Computed values

Q: What does PBEsol give for CdAl4P4Te (R3m, No. 160) (uniaxially strained by +2% along [11-20], zero transverse strain) (remark: doubtful: the gap is so narrow that the bands may be crossed or inverted)?
A: The theoretical smallest direct gap is 0.739 eV.

Q: What does HSEsol give for WOCl4 (I4, No. 79) ((001) biaxial strain, ε = +1%)?
A: The theoretical smallest direct gap is 2.972 eV.

Q: What does WC give for InPbI2Br (Cm, No. 8)?
A: The theoretical smallest direct gap is 1.534 eV.

Q: What does GAM give for SrGa2H6 (R3m)?
A: The theoretical smallest direct gap is 2.418 eV.

Q: What does r2SCAN+rVV10 give for Al4PAsSb2 (R3m, No. 160) (shear strain of +1.2% between the [1-100] and [11-20] directions)?
A: The theoretical smallest direct gap is 0.872 eV.

Q: What does HSE06 give for Cs2LiGaCl6 (Fm-3m, No. 225) (P = 1 GPa)?
A: The theoretical smallest direct gap is 4.084 eV.

Task: estimate the RS-DDH result for Sn2HfGeN4 (Cm, No. 8).
Answer: theoretical smallest direct gap 2.288 eV

Q: What does HSE06 give for zinc blende CdTe (F-43m, No. 216) (-0.8% [110] uniaxial strain)?
A: The theoretical smallest direct gap is 1.481 eV, the energy relative to the unstrained cell is 0.297 meV/atom and the uniaxial stress, positive in tension is -0.335 GPa.
Experiment gives unstrained CdTe (F-43m) a band gap of 1.51 eV (single crystal, 300 K, optical absorption).

Task: estimate the AM05 result for KTl2NbSe4 (I-42m, No. 121).
Answer: theoretical smallest direct gap 1.890 eV

Q: What does SCAN give for BeAg2GeS4 (I-42m, No. 121)?
A: The theoretical smallest direct gap is 1.053 eV.

Q: What does evGW@r2SCAN give for Sb4Se4BrCl3 (P3m1, No. 156) (uniaxially strained by -3.6% along [1-100], zero transverse strain)?
A: The theoretical smallest direct gap is 1.547 eV.

Task: estimate the r2SCAN+D4 result for In2C3N6 (C2/m, No. 12) (uniaxially strained by +3% along [100], zero transverse strain).
Answer: theoretical smallest direct gap 1.712 eV

Task: estimate the r2SCAN0+SOC result for Lu2Si2O7 (Fd-3m, No. 227).
Answer: theoretical smallest direct gap 8.365 eV
In experiments on Lu2Si2O7 (C2/m), the optical gap is 7.15 eV (10 K, exciton peak in synchrotron VUV luminescence excitation).

Task: estimate the HSE06 result for Li2AlBS4 (I-4, No. 82).
Answer: theoretical smallest direct gap 4.059 eV

Q: What does TASK give for chalcopyrite AgGaSe2 (P = 1.5 GPa)?
A: The theoretical smallest direct gap is 1.572 eV.
When AgGaSe2 (I-42d) at ambient pressure is measured, the band gap is 1.8 eV.

Q: What does HSE06 give for GaSiTe3 (C2/m, No. 12)?
A: The theoretical smallest direct gap is 0.838 eV.

Q: What does revTPSS give for Al5P4As (I-4m2, No. 119)?
A: The theoretical smallest direct gap is 1.641 eV.

Q: What does evGW0@r2SCAN give for β-Ga2O3 (C2/m) (-1% uniaxial strain along [010])?
A: The theoretical smallest direct gap is 4.814 eV.
As measured, unstrained Ga2O3 (β, C2/m) has a smallest direct gap of 4.9 eV (ARPES).

Task: estimate the HSE06 result for NaIrTe2 (P-3m1, No. 164).
Answer: theoretical smallest direct gap 1.496 eV and hole mass (harmonic mean over directions) 0.549 m_e

Task: estimate the CAM-B3LYP result for Mg2SnSiAs4 (I-4, No. 82).
Answer: theoretical smallest direct gap 4.262 eV, shear modulus (Hill average) 34.22 GPa, Young's modulus (Hill average) 86.67 GPa, elastic constant C11 95.86 GPa, elastic constant C12 43.47 GPa and elastic constant C13 48.00 GPa

Q: What does PBEsol give for Cs4Au2SbAs (Amm2)?
A: The theoretical smallest direct gap is 1.033 eV.

Q: What does GW (G0W0@r2SCAN) give for Ga5P4Sb (R3m, No. 160)?
A: The theoretical smallest direct gap is 0.839 eV.

Q: What does r2SCAN+rVV10 give for CsLiGeF6 (P312, No. 149)?
A: The theoretical smallest direct gap is 7.177 eV.

Q: What does HISS give for Zr2TiS2Se4 (P3m1, No. 156)?
A: The theoretical smallest direct gap is 1.126 eV.